r²SCAN+rVV10 predicts that O6ReV (P1) has a shear modulus of 48 GPa.
r²SCAN gives AuBaC3N3 (P21/m) a net moment of 0.00 μB/atom.
r²SCAN predicts that P2Pd2Rb (I4/mmm) has an energy of formation of -0.51 eV/atom.
r²SCAN+U predicts that CaCrO4Y (Cmc21) has a net moment of 0.00 μB/atom.
r²SCAN gives LuNiScSi2 (C2/m) an energy of formation of -0.87 eV/atom.
r²SCAN+rVV10 predicts that KAgBi2Te4 (R-3m) has an energy of formation of -0.45 eV/atom.
r²SCAN predicts that BaF4Pb (I41/amd) has a net moment of 0.00 μB/atom.
r²SCAN gives Be5K2P4 (Cm) a theoretical band gap of 1.38 eV.
r²SCAN gives NbS2Ta (P-6m2) a net moment of 0.00 μB/atom.
r²SCAN predicts that AlHMnNi6 (P4mm) has a density of 7.96 g/cm³, an energy above competing phases of 31 meV/atom, a cohesive energy of 4.40 eV/atom and a states at Fermi level of 0.61 per eV per atom.
r²SCAN predicts that CsF3Tl (Fm-3m) has a density of 5.96 g/cm³ and a cohesive energy of 3.52 eV/atom.
r²SCAN predicts that LiCuSi (P63/mmc) has a density of 4.25 g/cm³, a cohesive energy of 3.53 eV/atom and a states at Fermi level of 0.24 per eV per atom.
r²SCAN+rVV10 gives Br2InTl (Pmmn) a density of 6.18 g/cm³, an energy above competing phases of 12 meV/atom and a cohesive energy of 2.83 eV/atom.
r²SCAN+U predicts that CrI6La2O (P21/m) has a volume of 49.4 Å³/atom.
r²SCAN gives A15 IrTi3 (Pm-3n) a density of 8.91 g/cm³, a cohesive energy of 5.91 eV/atom and a states at Fermi level of 0.93 per eV per atom.
the Bethe-Salpeter equation (on r²SCAN's bands) gives lithium lutetium silicate (LiLuSiO4) (Pnma) a binding energy of the lowest singlet exciton by the Bethe-Salpeter equation of 1.195 eV and a separation of the lowest singlet from the first that isn't dark of 0.000 meV.
r²SCAN gives CrF3Na (C2/c) a volume of 13.1 Å³/atom.
PBEsol, on the structure from r²SCAN gives Mn3O(CN2)2 (R-3m) an electronic permittivity in PBEsol of 8.09.
r²SCAN gives Co2InZr (Fm-3m) a density of 8.61 g/cm³, an energy above competing phases of -35 meV/atom, a cohesive energy of 4.69 eV/atom and a states at Fermi level of 0.28 per eV per atom.
r²SCAN predicts that fluorite-type PtSn2 has a density of 10.56 g/cm³, an energy above competing phases of -12 meV/atom, a cohesive energy of 4.51 eV/atom and a states at Fermi level of 0.30 per eV per atom.
PBE predicts that Ga2MgN4Si (Pc) has an energy of formation of -0.77 eV/atom.
HSE06 predicts that AsCsO3 (C2221) has a theoretical band gap of 5.42 eV.
r²SCAN predicts that LiHfOsSb (F-43m) has a net moment of 0.00 μB/atom.
HSE06 gives Ag2RaSe4Si (I222) a theoretical least direct gap of 1.64 eV.
an optimally tuned hybrid (PBE-based, with a spin-orbit correction) predicts that H3O9P3Sb2 (P-1) has a theoretical excess of the least direct gap over the band gap, by the optimally tuned hybrid of 0.16 eV.
r²SCAN+U+rVV10 gives MgSn(OH)6 (R3) a theoretical least direct gap of 4.71 eV. As measured, MgSn(OH)6 (cubic perovskite-type hydroxide, Pn-3) has a band gap of 4.09 eV (powder, 300 K, UV-Vis diffuse reflectance).
r²SCAN gives B10Gd3W2 (P2/m) a net moment of 1.42 μB/atom.
r²SCAN gives BaIn5Ni3 (P6/mmm) a volume of 23.1 Å³/atom.
r²SCAN gives LaRu3Zn2 (P6/mmm) an energy of formation of -0.14 eV/atom.
PBE gives gamma-P3N5 (Imm2) a density of 3.49 g/cm³ and a cohesive energy of 4.77 eV/atom. Measurements on it find a density of 3.65 g/cm³ (γ).
r²SCAN gives potassium ozonide (KO3) (P21) a largest atomic moment of 0.29 μB, a magnetisation of 0.00 T and a lead of parallel spins over the best other order of -1 meV per magnetic atom.
HSE06 gives B14Se5 (C2) a theoretical least direct gap of 2.77 eV.